r2SCAN+rVV10 gives C₈H₈INO₄S (P-1) a theoretical bandgap energy of 3.72 eV. r²SCAN predicts that NiPd₄Cu₃ (P4/mmm) has a theoretical bandgap energy of 0.00 eV. r²SCAN predicts that Li₄Tb₃BiS₈ (R-3m) (remark: 4f levels left out) has a theoretical bandgap energy of 2.36 eV. HSE06 predicts that YAgTeS (R-3m) has a theoretical bandgap energy of 2.25 eV. r²SCAN gives Ti₄AlGeN₂ (P-6m2) a theoretical bandgap energy of 0.00 eV. HSE06 gives Sb₆O₇(SO₄)₂ (Ccc2) a theoretical bandgap energy of 4.57 eV. HSE06 gives Ga₂CrS₄ (P-1) a theoretical bandgap energy of 0.88 eV. r²SCAN gives Hf₂NiAl₈ (P4/mmm) a theoretical bandgap energy of 0.00 eV. r²SCAN gives LaNiZn11 (C2/m) a theoretical bandgap energy of 0.00 eV. r²SCAN predicts that Ba₃Sr₄Au₂ (C2/m) has a theoretical bandgap energy of 0.00 eV. HSE06 gives Na₃Mn₃USe₈ (R-3m) a theoretical bandgap energy of 0.00 eV. HSE06 gives KIrCl₆ (F-43m) a theoretical bandgap energy of 0.68 eV. HSE06 predicts that TlInH (P1) has a theoretical bandgap energy of 0.00 eV. HSE06 predicts that C₂H₆N₄O (P2₁/c) has a theoretical bandgap energy of 6.05 eV. HSE06 gives CsRb₂NpF₈ (I-4m2) a theoretical bandgap energy of 3.38 eV. HSE06 gives Ga₂Te₂Se (Cc) a theoretical bandgap energy of 1.44 eV. When Ga2Te2Se (defect zincblende, vacancies without long-range order, F-43m) is measured, the band gap is 1.27 eV (optical transmission and reflectance).